Simulation summary

Q: What does DFT (r2SCAN) give for NiSi3 (Cmce)?
A: The calculated band gap is 0.00 eV.

Q: What does r2SCAN+rVV10 give for Ag2Ge2RuS5 (P2_1/c, No. 14)?
A: The calculated band gap is 0.91 eV.

Q: What does GW (G₀W₀@r2SCAN) give for Ti3K3N5 (Cmc2_1, No. 36) (start: r²SCAN)?
A: The calculated band gap is 3.19 eV.

Task: estimate the hybrid DFT (HSE06) result for GeReS3 (P2_1/c, No. 14).
Answer: calculated band gap 1.09 eV

Task: estimate the QSGW result for Nb2O2BrF5 (P-1, No. 2).
Answer: calculated band gap 4.26 eV

Task: estimate the DFT (r2SCAN) result for AlFeRu2 (Fm-3m, No. 225).
Answer: calculated band gap 0.00 eV

Task: estimate the hybrid DFT (HSE06) result for NaOH·H2O (C2/m, No. 12).
Answer: calculated band gap 5.92 eV

Task: estimate the hybrid DFT (HSE06) result for VPrO4 (I4_1/amd, No. 141) (remark: 4f levels left out).
Answer: calculated band gap 4.62 eV
As measured, it has a band gap of 3.06 eV (optical absorption).

Q: What does hybrid DFT (HSE06) give for Cu3YO6 (C2/m, No. 12)?
A: The calculated band gap is 2.52 eV.

Q: What does hybrid DFT (HSE06) give for As2Se3 (Pbcn)?
A: The calculated band gap is 2.26 eV.
As measured, As2Se3 (amorphous) has an optical gap of 1.76 eV (298 K, Tauc gap).

Q: What does hybrid DFT (HSE06) give for Be2PCl (I-42d, No. 122)?
A: The calculated band gap is 3.24 eV.

Task: estimate the r2SCAN+rVV10 result for RhAl2Se5 (R-3m, No. 166).
Answer: calculated band gap 0.00 eV

Q: What does hybrid DFT (HSE06) give for PbFCl-type SrIF?
A: The calculated band gap is 5.53 eV.

Task: estimate the hybrid DFT (HSE06) result for TcLaNa13KSi4O20 (P1, No. 1).
Answer: calculated band gap 1.87 eV

Task: estimate the DFT (r2SCAN) result for AlCoCr4B4 (Pmm2, No. 25).
Answer: calculated band gap 0.00 eV

Q: What does hybrid DFT (HSE06) give for FeBiO3 (Cc, No. 9)?
A: The calculated band gap is 2.95 eV.